Sr₂YS₃(101̄0) surface [P3̄m1, No. 164] (film thickness 10.5 Å) was studied in HSE06, where its density of states within about 0.2 eV of the Fermi level equals 0.299 states/eV per atom. In the lab, TiO2 (Pbcn) shows a band gap of 3.18 eV (powder, nanostructure, valence-loss EELS and UV-VIS diffuse reflectance). An Ag-for-Ti substitution in titanium dioxide-II (1/8 substitution) was studied in mBEEF, where its calculated widest gap near the Fermi level equals 1.649 eV and its calculated gap between filled and empty levels equals 0.154 eV. BeCdSn₂As₄ [I4̄, No. 82] was studied in PET-OMat-S+D3(BJ) (machine-learned potential), where its formation energy equals -0.08 eV per atom. Within MVS, YGe(0 0 1) surface [I4₁/amd, No. 141] (film thickness 5.3 Å) is found to have a work function of 2.50 eV. Bi2TaNbO8 [P2] was studied in TASK, where its onset of strong absorption (10 per μm) equals 3.965 eV, its reflectance at 589 nm equals 16.55 %, its refractive index at 589 nm equals 2.372, its extinction coefficient at 589 nm equals 0.000, its refractive index at 193 nm equals 2.473 and its extinction coefficient at 193 nm equals 1.264. Within r2SCAN, MoRh₃Al₂ [P4/mmm, No. 123] is found to have a density of states within about 0.4 eV of the Fermi level of 0.416 states/eV per atom. Within r2SCAN, the (110) surface of Sc5RhAu4 [P4/mmm] (9.4 Å film) is found to have a mean distance to the nearest neighbour of 2.780 Å, a distance between the film's outermost nuclei of 7.444 Å and a shortest distance between two atoms of 2.579 Å. Within PET-OMAD-S (machine-learned potential), a neutral missing Si atom in LuCu₂Si₂ [I4/mmm, No. 139] (25-atom cell, μi = μi(pure element)) is found to have a formation energy of 1.76 eV. Within PBEsol, a Zn-for-Ni substitution (site 3 of 4) in Fe₂Pt₅Ni₇ [P4/mmm, No. 123] (with 7.14% zinc) is found to have a density of states within about 0.4 eV of the Fermi level of 1.245 states/eV per atom, a spin polarisation near the Fermi level of -36.89 %, a net spin moment of the cell of 21.79 μB and a largest spin moment on one atom of 2.797 μB. Within HSE06, Ti₂V₁₀CrMo₃ [Pmmm, No. 47] is found to have a calculated band gap of 0.00 eV. Within LDA, a neutral Hf vacancy in HfI3 [P-31m] (24-atom cell, I-rich) (remark: doubtful: it includes the strain energy of another functional's geometry) is found to have a formation energy of -4.30 eV. A neutral missing Ge atom (site 3 of 7) in ordered Sn₀.₄₃₇₅Ge₀.₄₃₇₅Si₀.₁₂₅ [P3m1, No. 156] (48-atom cell, μi = μi(pure element)) was studied in LDA (remark: doubtful: it includes the strain energy of another functional's geometry), where its formation energy equals 2.00 eV.